Q: What does PBE give for AlB2P3 in P3m1, #156 (under uniaxial strain of -0.5% in the [0001] direction)?
A: The total energy per atom referenced to zero strain is 0.351 meV atom⁻¹ and the uniaxial stress (+ tensile, − compressive) is -1.498 GPa.

Task: estimate the PBEsol result for chalcopyrite BeSiN2 in I-42d.
Answer: calculated VBM–CBM gap 3.4 eV

Task: estimate the PBEsol result for HfZrV2O8 in Pm.
Answer: D_calc 3.986 g/cc, average nearest-neighbor distance 1.867 angstrom, lattice parameter a 5.884 angstrom, cell length b 3.840 angstrom, cell length c 9.214 angstrom and angle between the a and c axes of the conventional cell 90.02 degrees

Q: What does SevenNet-l3i5+D3(BJ) (machine-learned potential) give for Zr3Hf2O10 in R-3m, #166?
A: The volume per atom is 11 Å³/atom.

Q: What does PBE+D3(BJ) give for GaIn3Se4 in P3m1, #156 (under biaxial strain of +2% in the (0001) plane, other dimensions fixed)?
A: The average nearest-neighbor distance is 2.637 angstrom, the smallest first-neighbour distance of indium is 2.638 angstrom and the distance from In to its farthest first-shell neighbor is 2.802 angstrom.

Q: What does HSE06@PBE give for hexagonal GeSb4Te7 in P-3m1 (-0.5% uniaxial strain along [0001]) (remark: doubtful: the step to a band edge, which was taken from another method's bands, may not hold here)?
A: The calculated minimum direct energy gap is 0.252 eV.

Task: estimate the PET-OMAD-S (machine-learned potential) result for GaCu2BSi2 in P-6m2, #187.
Answer: formation energy per atom 0.6 eV/atom

Task: estimate the TPSS result for hexagonal FeGe (non-spin-polarized).
Answer: ΔE relative to the FM-initialized calculation 267.3 meV per Fe atom

Task: estimate the r²SCAN+rVV10 result for a 2D slab of VWSe2Te2 (uniaxial strain of +1.5% parallel to the shortest primitive vector) (remark: doubtful).
Answer: WF 4.8 eV

Task: estimate the PBE result for ZnMgCl4 in I41/amd, #141 (remark: doubtful).
Answer: directional harmonic mean hole mass ⟨1/mh*⟩⁻¹ 1.154 mₑ

Q: What does r2SCAN give for Si5C3Ge2 in I-4m2, #119 (under uniaxial strain of +1.2% in the [001] direction)?
A: The electronic DOS in a window of about ±0.2 eV centered on the Fermi energy is 0.207 states/eV per atom.

Q: What does PET-OMat-S (machine-learned potential) give for PbGe4S5 in I4/mmm?
A: The formation energy per atom is -0.2 eV/atom.

Q: What does PBE+D3(BJ) give for TlSbO2 in P4mm (-2.25% biaxial strain in the (001) plane)?
A: The volume per atom is 18 Å³/atom.

Q: What does PBE give for GaInO3 in C2/m, #12 (remark: doubtful: it includes the strain energy of another functional's geometry)?
A: The formation energy per atom is -1.6 eV/atom.

Task: estimate the AM05 result for NiBeO2 in P3m1, #156.
Answer: volume per atom 8 Å³/atom

Task: estimate the r²SCAN+rVV10 result for NbAlB4 in Pmmm (+1.2% biaxial strain in the (100) plane).
Answer: electronic DOS in a window of about ±0.2 eV centered on the Fermi energy 0.208 states/eV per atom

Task: estimate the HSE06 result for a 2D slab of SnO (under an in-plane biaxial strain of -1%).
Answer: valence band maximum below the vacuum level 5.9 eV

Q: What does MACE-MPA-0 (machine-learned potential) give for GaAs (biaxially strained by +3% in the (001) plane) (remark: without LO-TO splitting)?
A: The highest-frequency Γ mode without LO–TO splitting is 238 cm^-1.
Measurements on unstrained GaAs (F-43m) find a highest zone-centre phonon of 268.2 cm⁻¹ (far-infrared ellipsometry).

Task: estimate the PBEsol result for TiHfSr2O6 in P4/mmm, #123 (P = 15 GPa) (remark: doubtful).
Answer: directional harmonic mean hole mass ⟨1/mh*⟩⁻¹ 1.172 mₑ

Q: What does GFN1-xTB (tight binding) give for InP (biaxially strained by -4.5% in the (001) plane)?
A: The volume per atom is 26 Å³/atom.
As measured, unstrained InP (F-43m) has a volume of 25.03 Å³/atom (diffraction).

Task: estimate the PBEsol result for SnZrSrBaO6 in F-43m, #216.
Answer: formation energy per atom -2.9 eV/atom

Task: estimate the rigid-ion Morse (force field) result for cubic TiBaO3 in Pm-3m, #221 (strained +0.75% in shear between [110] and [001]).
Answer: total energy per atom referenced to zero strain 0.294 meV atom⁻¹ and stress in shear 0.979 GPa

Q: What does MACE-MPA-0 (machine-learned potential) give for TiNbO4 in Pc, #7 (remark: without LO-TO splitting)?
A: The highest-frequency Γ mode without LO–TO splitting is 540 cm^-1.

Task: estimate the SCAN result for PbAgPtMn in P-43m, #215 (remark: doubtful: it includes the strain energy of another functional's geometry).
Answer: formation energy per atom -0.1 eV/atom